DFT results

Sn2OS (space group Pmc21) by optB86b-vdW → volume 23 Å³/atom
I-Cu2WS4, compare: mixture by DFT (LDA) → volume in LDA 19.73 Å³ per atom, formation energy in LDA -0.459 eV per atom
CaMn2Ge2 (space group I4/mmm) by DFT-PBE → largest atomic moment 2.94 μB, magnetisation 0.00 T, size of the spin polarisation at Fermi level 0.0 %, lead of parallel spins over the best other order -31 meV per magnetic atom; vs measured: ordered moment 2.67 μB (for Mn, 2 K, neutron powder diffraction)
USeS (space group P4/nmm) by DFT-r2SCAN → largest atomic moment 1.91 μB, magnetisation 0.00 T, lead of parallel spins over the best other order -2.7 meV per magnetic atom; vs measured: USeS (PbCl2 type, Pnma): saturation moment per atom 0.333 μB
CsB3O5 (space group P212121) by r²SCAN+rVV10 → shear modulus 18 GPa, Young's modulus 45 GPa
PaOF3 (space group P2/m) by DFT-HSE06 → theoretical least direct gap 5.30 eV
NaLu2HF6 (space group C2/m) by DFT-HSE06 → theoretical band gap 6.9 eV
Rb2KCuSe2 (space group R3m) by DFT-PBEsol → density 3.48 g/cm³
EuNi2As2 (space group I4/mmm) by DFT-r2SCAN → largest atomic moment 6.74 μB, magnetisation 0.00 T, size of the spin polarisation at Fermi level 0.0 %, lead of parallel spins over the best other order -10 meV per magnetic atom
LiHCO3·H2O (space group Pc) by r²SCAN+rVV10 → density 1.93 g/cm³, energy above competing phases 14 meV/atom, cohesive energy 4.53 eV/atom
CoMn2O5(OH) (space group Pmn21) by r²SCAN+rVV10 → largest atomic moment 2.36 μB, magnetisation 0.00 T, lead of parallel spins over the best other order -23 meV per magnetic atom
MgBe4CN2 (space group R-3m) by DFT-PBE → volume 7 Å³/atom
NiPt3 (space group P4/mmm) by DFT-PBEsol → largest atomic moment 0.72 μB, magnetisation 0.00 T, size of the spin polarisation at Fermi level 0.0 %, lead of parallel spins over the best other order -6 meV per magnetic atom
ordered As2Te0.5Se2.5 (space group P1) by DFT-HSE06 → theoretical least direct gap 1.57 eV, theoretical band gap with spin-orbit coupling 1.23 eV; vs measured: As2Te0.5Se2.5 (alloy, amorphous): optical gap 1.13 eV (298 K, photon energy where absorption coefficient is about 8 cm-1, optical transmission)
EuTa3N5 (space group Cmcm) by DFT-r2SCAN → net moment 0.7 μB/atom
Li2Ni3S4 (space group Fmmm) by DFT-PBE → energy of formation -0.6 eV/atom
SrCo3B2 (space group P6/mmm) by DFT-r2SCAN → volume 11 Å³/atom
NaCrSe2 (space group Fd-3m) by DFT-r2SCAN → largest atomic moment 3.02 μB, magnetisation 0.43 T, lead of parallel spins over the best other order 26 meV per magnetic atom; vs measured: NaCrSe2 (R-3m): ordered moment 2.36 μB (for Cr, powder neutron diffraction), saturation moment per atom 0.75 μB (single crystal, in a saturating field, 2 K, SQUID magnetometry)
Sr2BiTaO6 (space group R3) by DFT-HSE06 → theoretical least direct gap 4.23 eV, density 7.22 g/cm³, energy above competing phases 50 meV/atom
CaGd2TlN (space group P4/mmm) by DFT-r2SCAN → volume 23 Å³/atom
GaAsO3 (space group R-3), orbitals: As Ga O by r²SCAN+rVV10 → exfoliation energy 15.4 meV/Å², share of As s at the top of a free layer's filled states 15 %, share of As p at the top of a free layer's filled states 19 %, share of Ga s at the top of a free layer's filled states 0.0 %, share of Ga p at the top of a free layer's filled states 0.0 %, share of O s at the top of a free layer's filled states 0.0 %
VPd2 (space group Immm) by DFT-r2SCAN → largest atomic moment 1.56 μB, magnetisation 0.00 T, size of the spin polarisation at Fermi level 0.0 %, lead of parallel spins over the best other order -119 meV per magnetic atom
BaBe2Si2O7 (space group Fmm2) by DFT-r2SCAN → energy of formation -3.1 eV/atom
Y2NbBe4S (space group P3m1) by DFT-r2SCAN → energy of formation -0.4 eV/atom
Th3Pt4Sb4 (space group I-42m) by DFT-r2SCAN → density 10.70 g/cm³, energy above competing phases 187 meV/atom, cohesive energy 5.63 eV/atom
Cs5MnOS3 (space group P-1) by DFT-PBE → energy of formation -1.1 eV/atom
Fe7ZnAs8 (space group Pbam) by DFT-r2SCAN → energy of formation 0.0 eV/atom
NpIr2Ge2 (space group C2/m) by DFT-r2SCAN → net moment 0.0 μB/atom
MgZnO2 (space group Cm) by DFT-HSE06 → volume 12 Å³/atom
KInP2 (space group P21) by r²SCAN+rVV10 → volume 28 Å³/atom
ZrPtGa (space group P-62c) by DFT-r2SCAN → density 11.23 g/cm³, energy above competing phases -86 meV/atom, cohesive energy 5.82 eV/atom, states at Fermi level 0.36 per eV per atom
NaFe2NbO6 (space group R3) by r²SCAN+U → density 4.87 g/cm³, energy above competing phases 60 meV/atom